r2SCAN predicts that In4GaP3As2 in R3m has a volume of 25.7 Å³/atom.

HSE06+D3 predicts that CaMgAsCl in #166 (at a pressure of 6 GPa) has a volume of 21.5 Å³/atom.

PET-OMat-S (machine-learned potential) gives wurtzite cadmium(II) telluride a volume of 36.4 Å³/atom. In the lab, CdTe (F-43m) shows a volume of 34.01 Å³/atom (diffraction).

PBEsol predicts that Rb₂MgCdF₆ in #225 (+0.75% isotropic strain within the (001) plane) has a volume of 15.2 Å³/atom.

SevenNet-0 (machine-learned potential) predicts that VO (vanadium(II) oxide) in #189 (remark: doubtful: it relaxed to a cell whose proportions differ from the given one's by over 8%) has a volume of 11.5 Å³/atom. Experiment gives VO (Fm-3m) a volume of 8.74 Å³/atom (diffraction).

PBEsol predicts that InAlBP₃ in #8 has a volume of 18.4 Å³/atom.

PBEsol predicts that K₂H₆PbO₆ in #148 (remark: doubtful: it relaxed to a cell whose proportions differ from the given one's by over 8%) has a volume of 10.8 Å³/atom.

PET-MAD-S 1.6 (machine-learned potential) gives Ta3Nb5Au2 in Amm2 a volume of 17.9 Å³/atom.

HSE06+D3(BJ) gives bismuthinite (bismuth sulphide) (uniaxially strained by -0.8% along [001]) a volume of 23.5 Å³/atom. In the lab, unstrained Bi2S3 (Pnma) shows a volume of 25.35 Å³/atom (diffraction).

HSE06+D3 gives SiSe₂ (silicon(IV) selenide) in #72 a volume of 30.0 Å³/atom. As measured, it has a volume of 28.28 Å³/atom (diffraction).

r2SCAN predicts that Cd₃ZnS₂Se₂ in #156 has a volume of 25.6 Å³/atom.

PET-MAD-S 1.6 (machine-learned potential) predicts that Ca₃SnF₂ in #63 (+0.8% isotropic strain within the (001) plane) has a volume of 23.4 Å³/atom.